When BaCO3 (R3m) (+1.5% uniaxial strain along [0001]) is calculated with HSE06@PBE, the calculated smallest direct gap is 6.605 eV.

When sphalerite-type CdSe is calculated with MACE-MPA-0 (machine-learned potential), the volume is 30.3 Å³/atom. Experimentally, CdSe (P63mc) has a volume of 28.05 Å³/atom (diffraction).

When CsBr2F (P4/mmm) is calculated with PET-OMAD-S (machine-learned potential), the volume is 32.4 Å³/atom.

We ran PBE+D3(BJ) on B2NP (Amm2) (-1.5% uniaxial strain along [100]) and found that its volume is 10.4 Å³/atom.

We ran DFT (PBE) on tetragonal PbTiO3 (10 GPa) and found that its volume is 12.0 Å³/atom. Experiment gives PbTiO3 (P4mm) at ambient pressure a volume of 12.67 Å³/atom (158 K, diffraction).

When Pd2Si (Fm-3m) is calculated with PET-OMAD-S (machine-learned potential), the volume is 15.0 Å³/atom. In the lab, Pd2Si (P-62m) shows a volume of 13.94 Å³/atom (diffraction).

We ran DFT (PBE) on CaZn2Sb2 (P-3m1) (0.5 GPa) and found that its density of states within about 0.2 eV of the Fermi level is 0.037 states/eV per atom.

When tetragonal PdO (P42/mmc) is calculated with DFT (PBEsol) (remark: doubtful), the mean linear thermal expansion coefficient at 300 K is 5.367 10⁻⁶/K and the thermal expansion coefficient along the c axis at 300 K is 6.164 10⁻⁶/K. Experiment gives it a linear thermal expansion coefficient of 6.7 10⁻⁶/K (tetragonal, along a, 293 to 1023 K) and a linear thermal expansion coefficient of 7.7 10⁻⁶/K (tetragonal, along c, 293 to 1023 K).

When rock-salt CaSe (Fm-3m) is calculated with HSE06 hybrid DFT, the calculated band gap is 3.01 eV. Experimentally, CaSe (Fm-3m) has a band gap of 3.85 eV (NaCl type, single crystal, 2 K, indirect, X conduction band to Γ valence band).

We ran RPBE on GaAlN2 (P3m1) ((0001)-plane biaxial strain: -2.4%) and found that its volume is 11.0 Å³/atom.

We ran DFT (PBEsol) on Hf2ZrC3 (P-3m1) and found that its resistivity from phonons at 300 K (in the basal plane) is 14.96 μΩ cm, its resistivity from phonons at 300 K (along c) is 14.71 μΩ cm, its electron-phonon coupling constant λ is 0.184 and its electrons' mean free path at 300 K is 22.77 nm.

When zinc-blende AlP (F-43m) (under biaxial strain of -4.5% in the (001) plane, other dimensions fixed) is calculated with GW (G₀W₀@PBE), the calculated band gap is 1.96 eV. Measurements on unstrained AlP (F-43m) find a band gap of 2.43 eV.

We ran DFT (PBEsol) on AlB2-type LuB2 and found that its volume is 10.9 Å³/atom. As measured, LuB2 (P6/mmm) has a volume of 11.26 Å³/atom (diffraction).

We ran DFT (PBEsol) on fluorite-type NbH2 (Fm-3m) and found that its density of states within about 0.4 eV of the Fermi level is 0.337 states/eV per atom, its shear modulus (Hill average) is 83.24 GPa, its Young's modulus (Hill average) is 218.3 GPa, its elastic constant C11 is 288.0 GPa, its elastic constant C12 is 145.1 GPa and its elastic constant C44 is 92.16 GPa.

When ScBr3 (Pm-3m) is calculated with MS2, the calculated smallest direct gap is 2.966 eV. Experimentally, ScBr3 (R-3) has an optical gap of 3.5 eV (p to d band edge, approximate, optical absorption).

When cubic BN is calculated with mBJ, the calculated band gap is 5.80 eV. Measurements on it find a band gap of 6.0 eV (cubic).

When Cu3Au-type PtCu3 is calculated with DFT (PBEsol), the lattice constant a is 3.668 Å, the density is 12.98 g/cm³, the mean distance to the nearest neighbour is 2.594 Å, the shortest distance from Pt to its first shell of neighbours is 2.594 Å and the longest distance from Pt to its first shell of neighbours is 2.594 Å. In the lab, PtCu3 (Pm-3m) shows a = 3.717 Å (cubic).

We ran r2SCAN meta-GGA on CaZnO2 (I41/amd) (remark: doubtful) and found that its hole mass (harmonic mean over directions) is 1.174 m_e.

We ran GW (G₀W₀@PBE) on zinc-blende BeS (uniaxially strained by +3% along [111]) and found that its calculated band gap is 4.35 eV. In the lab, unstrained BeS (F-43m) shows a band gap of 5.5 eV.

When PbNb2O6 (P-31m) is calculated with DFT (PBEsol), the static dielectric constant is 43.7. As measured, PbNb2O6 (Amm2) has a static permittivity of 225 (poled ceramic).

We ran r2SCAN meta-GGA on BaSi (Cmcm) (in the SrSi lattice) and found that its calculated band gap is 0.00 eV.

We ran DFT (PBEsol) on ZnTe (F-43m) and found that its longitudinal speed of sound in a polycrystal is 3.818 km/s, its transverse speed of sound in a polycrystal is 2.053 km/s and its elastic Debye temperature is 224.8 K. When it is measured, the longitudinal speed of sound is 3.8 km/s (298 K) and the Debye temperature is 220 K.

When KO3Br (R3m) is calculated with HSE06 hybrid DFT, the calculated smallest direct gap is 5.062 eV.

We ran r2SCAN meta-GGA on AlCu3 (P-6m2) and found that its density of states within about 0.2 eV of the Fermi level is 0.203 states/eV per atom, its mean Fermi velocity is 8.886 10⁵ m/s, its Drude plasma energy (mean over directions) is 6.714 eV, its Drude plasma energy (in the basal plane) is 6.314 eV, its Drude plasma energy (along c) is 7.450 eV and its resistivity times mean free path, ρλ (mean over directions) is 10.85 10⁻¹⁶ Ω m².

When BeAu (Pm-3m) is calculated with DFT (PBEsol), the density is 13.63 g/cm³, the mean distance to the nearest neighbour is 2.536 Å, the lattice constant a is 2.928 Å and the mean distance from the Au site to its 8 nearest neighbours is 2.536 Å.

When α-GeTe ((0001)-plane biaxial strain: +2%) is calculated with DFT (PBEsol), the shear modulus (Hill average) is 22.76 GPa, the Young's modulus (Hill average) is 57.40 GPa, the elastic constant C11 is 95.87 GPa, the elastic constant C12 is 14.72 GPa and the elastic constant C13 is 23.50 GPa. In experiments on unstrained GeTe (R3m), the shear modulus is 20 GPa (resonant ultrasound spectroscopy at room temperature). In experiments on unstrained GeTe (rhombohedral, R3m), the Young's modulus is 58.5 GPa (ceramic, 300 K, derived from ultrasonic sound velocities).

When AlBN2 (R3m) is calculated with DFT (PBEsol) (remark: without LO-TO splitting), the highest zone-center phonon is 1024 cm-1.

When LiAg (Pm-3m) (in the ScAg lattice) is calculated with WC (remark: doubtful), the mean Fermi velocity is 9.164 10⁵ m/s.

When Ti3CdC (Pm-3m) is calculated with DFT-LDA, the bulk modulus is 171 GPa.

When TaRe (P4/nmm) is calculated with DFT (PBEsol), the resistivity at 300 K is 21.0 μΩ cm.

When B2 MgAu (Pm-3m) is calculated with DFT (PBEsol), the volume is 17.3 Å³/atom. Experimentally, it has a volume of 17.48 Å³/atom (diffraction).

We ran DFT-LDA on GaAl3As4 (R3m) and found that its calculated band gap is 1.17 eV. When Ga0.25Al0.75As (alloy, F-43m) is measured, the band gap is 2.0 eV (300 K, indirect, Schottky barrier photoresponse).